[DFT-r2SCAN] AuAsO₄ in C2/c, No. 15: volume = 15.4 A^3/atom
[a Pourbaix diagram (r2SCAN, with tabulated energies of ions and oxides)] Ba₃Zr₂O₇ in I4/mmm, No. 139, pH: 7: thermodynamic driving force for aqueous decomposition at pH 7 and a potential of 1.23 V = 0.38 eV atom⁻¹, atomic fraction lost to dissolution or gas evolution at pH 7 and 1.23 V (excluding O and H) = 60 %, volume of O-bearing solid corrosion products normalized to the volume of material consumed (pH 7, 1.23 V) = 0.4
[DFT-r2SCAN] Ba₄Ir₂O₉ in P6̄2m, No. 189: volume = 16.7 A^3/atom
[DFT-r2SCAN] La5Ir2O12 in C2/m, (10-1) surface, slab: large: CH₃ adsorption energy (r2SCAN) = 0.35 eV
[DFT-HSE06] RbAgO in I4/mmm, No. 139: formation energy from the elements = -0.73 eV atom⁻¹
[DFT-r2SCAN] C15 Laves phase BaPd2 in Fd-3m: crystal density = 9.04 g cm⁻³, energy above the convex hull of competing phases = -73 meV/atom, atomization energy per atom = 4.06 eV atom⁻¹, density of states at the Fermi level = 0.19 per eV per atom
[r2SCAN+rVV10] Mo₂Te₃Se(011̄3) surface in P3m1, No. 156 (remark: may be polar): surface energy γ = 0.86 J/m^2
[DFT-HSE06] BaTiN2 in P4/nmm: theoretical E_g = 1.80 eV
[DFT-r2SCAN] CsCl-type IrGa in Pm-3m, no spin: formation energy from the elements = -0.43 eV atom⁻¹ [measured: IrGa (Pm-3m): formation enthalpy -86.6 kJ/mol (298 K, direct synthesis calorimetry)]
[DFT-r2SCAN] NaSr₃RuO₆(011̄2) surface in R3̄c, No. 167: surface energy γ = 1.15 J/m^2
[the study of adsorption in HSE06 (starting from r2SCAN's structures)] BaCoO₂(0001) surface in P3₁21, No. 152: adsorption energy E_ads of H at the HSE06 level = -0.33 eV
[DFT-HSE06] LiAg₁₅Ga₁₆Se₂₄S₈ in P1, No. 1: volume = 24.1 A^3/atom
[DFT-r2SCAN] La₃Ni₆Al₂ in Im3̄m, No. 229: rigidity modulus = 36 GPa, Young's modulus = 94 GPa
[DFT-r2SCAN] MgRuGa in I4mm, No. 107: crystal density = 7.05 g cm⁻³, energy above the convex hull of competing phases = 37 meV/atom, atomization energy per atom = 3.87 eV atom⁻¹, density of states at the Fermi level = 0.40 per eV per atom
[DFT-r2SCAN] V₄AlGeC₂ in P6̄m2, No. 187: crystal density = 5.77 g cm⁻³, energy above the convex hull of competing phases = 4 meV/atom, atomization energy per atom = 5.73 eV atom⁻¹, density of states at the Fermi level = 0.42 per eV per atom
[r2SCAN+rVV10] Hf₆Zr₃N(100) surface in Cmc2₁, No. 36: vacuum work function = 3.18 eV